First-principles data

PBE predicts that C-site B in TaSiC2 [#115] (1 of 16 replaced) has an electronic density of states near the Fermi level (within about 0.4 eV) of 0.472 states/eV per atom. PBEsol predicts that Hf-site W in ordered Hf0.5Zr0.5Si [#26] (25% W substitution) has an electronic density of states near the Fermi level (within about 0.4 eV) of 0.381 states/eV per atom. r²SCAN predicts that Al-site Zn (next to 6 Al, 2 Ni and 3 Pt) in PtNiAl3 [#8] (-0.5% (11-20) epitaxial strain, dopant fraction 1/18) has an electronic density of states near the Fermi level (within about 0.4 eV) of 0.236 states/eV per atom. r²SCAN predicts that a neutral vacant W site in ordered W0.5Mo0.5 [#74] (supercell of 36 atoms) has an electronic density of states near the Fermi level (within about 0.4 eV) of 0.505 states/eV per atom. PBE predicts that VMoGe4 [#11] has an electronic density of states near the Fermi level (within about 0.4 eV) of 0.453 states/eV per atom. PBEsol predicts that PdAu2Cu3Sn6 [#146] has an electronic density of states near the Fermi level (within about 0.4 eV) of 0.337 states/eV per atom. r²SCAN predicts that In-site Mg (next to 4 Sb) in In2Ga4PSb5 [#6] (1 of 4 replaced) has an electronic density of states near the Fermi level (within about 0.4 eV) of 0.150 states/eV per atom. PBEsol predicts that a neutral vacant Ti site (next to 1 C and 5 N) in Ti5CN4 [#12] (supercell of 30 atoms) has an electronic density of states near the Fermi level (within about 0.4 eV) of 0.294 states/eV per atom. LDA gives Sn-site In in SnSi2Ge3 [#156] (1 of 4 replaced) an electronic density of states near the Fermi level (within about 0.4 eV) of 0.104 states/eV per atom. rev-vdW-DF2 predicts that ZrTa4C5 [R-3m] has an electronic density of states near the Fermi level (within about 0.4 eV) of 0.274 states/eV per atom. rev-vdW-DF2 predicts that a neutral vacant Se site (next to 3 W) in TaWSe2Te2 [#156] (supercell of 24 atoms) (remark: doubtful: the cells may differ in a second way, such as a distortion that only some of them made, so their differences needn't come from the stated change) has an electronic density of states near the Fermi level (within about 0.4 eV) of 0.488 states/eV per atom. r²SCAN predicts that S-site Se (site 5 of 6) in HfNbSnS6 [#156] (1 of 24 replaced) has an electronic density of states near the Fermi level (within about 0.4 eV) of 0.231 states/eV per atom. LDA gives a neutral vacant Sn site in TaSnS4 [#164] (supercell of 24 atoms) an electronic density of states near the Fermi level (within about 0.4 eV) of 0.657 states/eV per atom. PBE gives NiCuAl2 [#123] an electronic density of states near the Fermi level (within about 0.4 eV) of 0.240 states/eV per atom. PBEsol gives Sn-site Sb (site 6 of 6) in ordered Sn0.375Ge0.625 [#6] (16.7% Sb substitution) an electronic density of states near the Fermi level (within about 0.4 eV) of 0.261 states/eV per atom. r²SCAN gives Pb3CdSn2Te3Se3 [#38] an electronic density of states near the Fermi level (within about 0.4 eV) of 0.068 states/eV per atom. LDA gives a neutral vacant Al site (site 3 of 5) in NbWAl10 [#149] (supercell of 36 atoms) (remark: doubtful) an electronic density of states near the Fermi level (within about 0.4 eV) of 0.348 states/eV per atom. LDA gives Se-site As in WNbS2Se2 [#187] (12.5% As substitution) an electronic density of states near the Fermi level (within about 0.4 eV) of 0.429 states/eV per atom. PBE gives C1b AuMnSn an electronic density of states near the Fermi level (within about 0.4 eV) of 0.298 states/eV per atom, a spin polarisation of the electronic states near the Fermi level of 35.10 % and a maximum spin magnetic moment on a single atom of 4.018 μ_B. Experiment gives AuMnSn (F-43m) an ordered moment of 3.8 μB (for Mn). PBEsol predicts that Pb-site As in In4Sn3Pb [#121] (1 of 4 replaced) has an electronic density of states near the Fermi level (within about 0.4 eV) of 0.517 states/eV per atom. PBEsol gives PaIr3 [#123] (with +2.4% equibiaxial strain applied parallel to (001)) an electronic density of states near the Fermi level (within about 0.4 eV) of 0.562 states/eV per atom. GFN1-xTB (tight binding) gives a substitutional In impurity (site 2 of 2) in R8 germanium (1 of 32 replaced) an electronic density of states near the Fermi level (within about 0.4 eV) of 0.174 states/eV per atom. PBE predicts that Si3C2Ge [Pmm2] has an electronic density of states near the Fermi level (within about 0.4 eV) of 0.137 states/eV per atom. PBE predicts that Ta2N2SeS [P4mm] has an electronic density of states near the Fermi level (within about 0.4 eV) of 0.077 states/eV per atom.